First-principles data

r2SCAN meta-GGA run on alpha-Al4SiC4 finished: bulk modulus = 181 GPa [lab value: bulk modulus 182 GPa (powder, 295 K, energy-dispersive synchrotron X-ray diffraction to 6 GPa)]
DFT-LDA run on tetragonal Sr2CaPBi in P4/mmm, #123 finished: bulk modulus = 37 GPa
SevenNet-l3i5 (machine-learned potential) run on monoclinic FeCo2S4 in C2/m, #12 finished: bulk modulus = 69 GPa
HSE06 hybrid DFT run on orthorhombic HgCd2SSe2 in Imm2, #44 finished: bulk modulus = 53 GPa
DFT (PBEsol) run on Ca2Ag3Ga in R-3m finished: bulk modulus = 65 GPa
HSE06 hybrid DFT run on GaVO4 in Cmmm, on the lattice of GaTaO4 finished: bulk modulus = 107 GPa
HSE06 hybrid DFT run on tetragonal Au5NiAs in P4/mmm, #123 finished: bulk modulus = 118 GPa
DFT (PBEsol) run on ZrPtGe in Pnma finished: bulk modulus = 187 GPa
DFT (PBEsol) run on tetragonal ordered Mg0.25Zn0.75Se in P-4m2, #115, keeping the CdZn3Se4 lattice finished: bulk modulus = 55 GPa
r2SCAN meta-GGA run on tetragonal Sc2Ag2Cu2CdIn in P-4m2, #115 finished: bulk modulus = 99 GPa
DFT-LDA run on cubic AuS in Fm-3m, #225 finished: bulk modulus = 143 GPa
DFT (PBEsol) run on Y6Al3O2 in I4/mmm finished: bulk modulus = 71 GPa